Calculated properties

[GGA-PBE] TaVO5 (P2/m, #10), ε_biax = +3% in the (001) plane, all other strains zero: computed energy band gap = 0.77 eV
[HSE06@PBE] Ba2BiTaO6 (R-3, #148), -3% isotropic strain within the (0001) plane: computed energy band gap = 3.65 eV; vs expt.: Ba2BiTaO6 (R-3): band gap = 3.2 eV (film, 40 nm, optical absorption)
[LDA] Tl2LiInCl6 (P-3m1, #164): computed minimum direct band gap = 3.289 eV
[LDA] Ca2SbF (R-3m, #166): CBM effective mass = 0.26 m_e
[HSE06@PBE] Ruddlesden-Popper Sr2ZrO4, -2.4% uniaxial strain parallel to [001]: computed minimum direct band gap = 5.124 eV
[WC] pyrite-type PdS2 (Pa-3): computed energy band gap = 0.00 eV; vs expt.: PdS2 (Pbca): band gap = 0.7 eV
[HSE] Sr3ZrRhO7 (I4mm): maximum spin magnetic moment on a single atom = 0.518 μ_B
[r²SCAN] CdHgTe2 (R3m, #160): average volume per atom = 35.4 Å³/atom
[PET-MAD-S 1.6 (machine-learned potential)] Li3Bi (P6_3/mmc, #194): enthalpy of formation = -0.53 eV atom⁻¹; vs expt.: Li3Bi (Fm-3m): formation enthalpy = -230 kJ/mol (298 K, thermochemical tables)
[GGA-PBEsol] CdTi2SiO6 (P-3m1, #164): electronic density of states near the Fermi level (within about 0.2 eV) = 0.362 states/eV per atom
[PBE0] K2La2Si3O10 (I4/mmm, #139): computed minimum direct band gap = 5.827 eV
[MACE-MPA-0 (machine-learned potential)] ReSSe, sheet: softest optical mode frequency at q = 0 (negative if unstable) = 148.7 cm^-1
[GGA-PBEsol] In3GaAl2N6 (P3m1), +1.2% biaxial strain in the (11-20) plane: average volume per atom = 13.3 Å³/atom
[r²SCAN] Zn6GaAl3O12 (Cm, #8), +2% isotropic strain within the (001) plane: maximum distance from Al to its first-shell neighbors = 2.062 Å, strain component in the direction normal to (001) = -2.175 %
[MACE-MPA-0 (machine-learned potential)] SiC (Cm, #8): enthalpy of formation = 0.39 eV atom⁻¹; vs expt.: SiC (cubic, F-43m): formation enthalpy = -66.9 kJ/mol (298 K)
[MEAM (force field)] Zr3Cu (Pm-3m, #221), under uniaxial strain of -1.5% in the [111] direction, other dimensions fixed: total energy per atom referenced to zero strain = 2.562 meV/atom, σ (uniaxial, tension positive) = -2.750 GPa
[GGA-PBEsol] CSi9 (I-4, #82): computed energy band gap = 0.67 eV
[r²SCAN] AlGaAsP (Pmm2), -2.4% biaxial strain in the (010) plane: CBM effective mass = 0.34 m_e
[PET-OMAD-S (machine-learned potential)] Co2NiSi6 (Cmcm, #63): average volume per atom = 12.6 Å³/atom
[GGA-PBEsol] In2GaAlN4 (Pc, #7): computed energy band gap = 0.86 eV
[PET-OMat-S (machine-learned potential)] ScCrH2 (Pmmm, #47): bulk elastic modulus = 80 GPa
[r²SCAN] CrO3 (Ama2), +3% uniaxial strain along [100], other dimensions held: computed energy band gap = 2.06 eV; vs expt.: unstrained CrO3 (Ama2): optical gap = 2.0 eV (crystalline)
[r²SCAN] La3Au3As4 (I-43d, #220): average volume per atom = 23.8 Å³/atom
[GGA-PBEsol] vacancy-ordered double perovskite Rb2TiCl6 (Fm-3m): enthalpy of formation = -1.88 eV atom⁻¹; vs expt.: formation enthalpy = -1767 kJ/mol
[GGA-PBEsol] InGaAl2N4 (P-6m2), at 8 GPa: reciprocal of the direction-averaged inverse hole effective mass = 0.586 m_e
[GGA-PBEsol] CuScW2O8 (P2, #3): average volume per atom = 11.3 Å³/atom
[PW91] NiSi (Pmmn, #59), +2.4% isotropic strain within the (001) plane: electronic density of states near the Fermi level (within about 0.2 eV) = 0.299 states/eV per atom, average band velocity magnitude at EF = 5.608 10⁵ m/s, total energy per atom referenced to zero strain = 12.97 meV/atom, average in-plane stress (σxx + σyy)/2 (tensile > 0) = 6.950 GPa
[MACE-MPA-0 (machine-learned potential)] Pt3Pd2Ni3Si4 (Pm, #6): bulk elastic modulus = 184 GPa
[GGA-PBE] ScFeCl6, sheet, in-plane εxx = εyy = +1%: total magnetic moment per atom = 0.62 Bohr magnetons per atom
[LDA] rhombohedral BaTiO3, +1.6% isotropic strain within the (0001) plane: total energy per atom referenced to zero strain = 7.119 meV/atom, average in-plane stress (σxx + σyy)/2 (tensile > 0) = 5.650 GPa
[GGA-PBEsol] LuTaO4 (Cmmm, #65), at the lattice parameters of ScTaO4: softest optical mode frequency at q = 0 (negative if unstable) = -61.25 cm^-1, mean electronic dielectric constant ε∞ = 4.897; vs expt.: unstrained LuTaO4 (M'-type fergusonite, P2/a, P2/c): electronic permittivity = 4.18 (ceramic, 300 K, infrared reflectivity fit)
[PET-MAD-S 1.6 (machine-learned potential)] ScAl3N4 (Pmm2, #25): average volume per atom = 11.4 Å³/atom